DFT results

DFT-HSE06 predicts that monoclinic CrNdOSe2 (space group C2/m) (remark: 4f levels left out) has a calculated band gap E_g of 0.2 eV. r²SCAN+U predicts that monoclinic MoY2O6 (space group P2/c) has a calculated band gap E_g of 2.9 eV. DFT-HSE06 gives Lu2SnS5 (space group Imm2) a calculated band gap E_g of 2.6 eV. DFT-HSE06 gives trigonal GaSe (space group P-3m1) a calculated band gap E_g of 1.5 eV. In the lab, GaSe (P-6m2) shows a band gap of 1.98 eV (modulated reflectance at room temperature). DFT-HSE06 predicts that hexagonal ReWVSe3S3 (space group P6_3) has a calculated band gap E_g of 1.3 eV. DFT-r2SCAN predicts that SrRh2Bi2 (space group P4/nmm) has a calculated band gap E_g of 0.0 eV. DD-r²SCANH gives cubic Be4B6O12S (space group I-43m) a calculated band gap E_g of 10.8 eV. GW (G0W0 from r²SCAN) predicts that K2Ge2TaNbO10 (space group Pna21) (start: r²SCAN) has a calculated band gap E_g of 5.9 eV. DFT-HSE06 predicts that Zn2SiO4-III (space group Pnma) has a calculated band gap E_g of 4.7 eV. When Zn2SiO4 (willemite, R-3) is measured, the band gap is 5.4 eV. DFT-PBEsol gives orthorhombic TiCuTl2CsTe4 (space group P2_12_12_1) a calculated band gap E_g of 1.2 eV. DFT-HSE06 gives CsCuHg5As4Te4Se8 (space group I-4) a calculated band gap E_g of 1.8 eV. r²SCAN+rVV10 predicts that tetragonal CdP2 (space group P4_32_12) has a calculated band gap E_g of 0.0 eV. Measurements on CdP2 (phase not stated) find a band gap of 2.02 eV. r²SCAN+rVV10 predicts that trigonal In2CuPr3K2SeS6 (space group P3m1) (remark: 4f levels left out) has a calculated band gap E_g of 0.5 eV. DFT-HSE06 predicts that CsZnP (space group I4/mmm) has a calculated band gap E_g of 1.6 eV. DFT-HSE06 predicts that orthorhombic MgO2 (space group Pnnm) has a calculated band gap E_g of 5.7 eV. In experiments on MgO2 (Pa-3), the optical gap is 4.41 eV (nanostructure, UV-Vis absorption). DD-r²SCANH with spin-orbit coupling predicts that RbGeH3 (space group R3m) has a calculated band gap E_g of 3.4 eV. DD-r²SCANH with spin-orbit coupling predicts that tetragonal Be2ZnHgTe4 (space group I-4) has a calculated band gap E_g of 2.0 eV. DFT-HSE06 gives trigonal Bi2Te3 (space group P-3m1) a calculated band gap E_g of 1.0 eV. When Bi2Te3 (R-3m) is measured, the band gap is 0.13 eV (298 K). DFT-HSE06 gives Ag2BeGeTe4 (space group I-4) a calculated band gap E_g of 1.0 eV. DFT-HSE06 gives cubic Cd4SeS3 (space group Pm-3m) a calculated band gap E_g of 0.8 eV. r²SCAN+rVV10 gives Heusler SnTiFe2 (space group Fm-3m) a calculated band gap E_g of 0.0 eV. DFT-HSE06 gives AgGaSn2P4 (space group I-4) a calculated band gap E_g of 0.8 eV. DFT-r2SCAN gives thenardite-type Cd2SiO4 a calculated band gap E_g of 2.2 eV. DFT-r2SCAN predicts that cubic BeZn3S4 (space group P-43m) has a calculated band gap E_g of 3.4 eV. DFT-HSE06 predicts that Gd9Ti6NbO28 (space group Pm) has a calculated band gap E_g of 4.5 eV. DFT-r2SCAN predicts that MgZrSb (space group Pnma) has a calculated band gap E_g of 0.0 eV. DFT-HSE06 predicts that Mg3Ga2Te4 (space group I41/amd) has a calculated band gap E_g of 0.7 eV. DFT-HSE06 gives MoSiP3 (space group P-3m1) a calculated band gap E_g of 1.1 eV. DFT-HSE06 gives orthorhombic Ru2ZnTe5 (space group Imm2) a calculated band gap E_g of 1.1 eV. DFT-r2SCAN gives orthorhombic ScGeAsTe4 (space group Pnma) a calculated band gap E_g of 0.4 eV. r²SCAN+rVV10 gives rhombohedral Ge3Ir2Te3 (space group R-3) a calculated band gap E_g of 0.9 eV. DFT-HSE06 gives CdBe2Te3 (space group Cc) a calculated band gap E_g of 2.7 eV.